Simulation summary

compound, symmetry, system, theory, remark, volume [Å³/atom], measured
MoVTaO8, "Cm, No. 8", under 10 GPa pressure, DFT-PBEsol, -, 13, -
WZrC2, "Pmm2, No. 25", -, DFT (LDA), -, 11, -
TaNbO5, P21/m, -1.5% biaxial strain in the (001) plane, PET-OMAD-S (machine-learned potential), -, 13, -
SnInNb6, "Pm-3, No. 200", -, MACE-MPA-0 (machine-learned potential), -, 19, -
FeNdSi, "P4/nmm, No. 129", under biaxial strain of -4.5% in the (001) plane, DFT-PBE, doubtful, 18, -
Zr2Ni, I4/mcm, -, DFT-PBEsol, -, 18, volume = 18.47 Å³/atom (diffraction)
Pb2CGe, "Cm, No. 8", -, DFT-PBEsol, -, 25, -
Co2AgAu, P-6m2, +2.25% uniaxial strain along [1-100], DFT-PBEsol, -, 14, -
BaSrZr2O6, P4/mmm, -, rigid-ion Morse (force field), -, 15, -
TaAgCs2S4, "Fddd, No. 70", uniaxial [100] strain of -1.5%, DFT-PBEsol, -, 31, unstrained TaAgCs2S4 (Fddd): volume = 32.40 Å³/atom (diffraction)
Sn2Ag3Ni3, "P-4m2, No. 115", under biaxial strain of -1% in the (110) plane, DFT-PBE, -, 16, -
Sn3ZnO4, "P4mm, No. 99", under 6 GPa pressure, rVV10, -, 16, -
Cr5Se8, "P-3m1, No. 164", under 2 GPa pressure, PET-OMat-S (machine-learned potential), -, 19, -
La2ScRuO6, Fm-3m, -, MACE-MPA-0 (machine-learned potential), -, 13, -
CuNi4Co2Fe, "Pmm2, No. 25", -, MACE-MPA-0 (machine-learned potential), -, 11, -
6H-SiC, P63mc, +0.5% uniaxial strain along [11-20], PET-MAD-S 1.6 (machine-learned potential), -, 10, "unstrained SiC (6-layer polytype, P63mc): volume = 10.36 Å³/atom (diffraction)"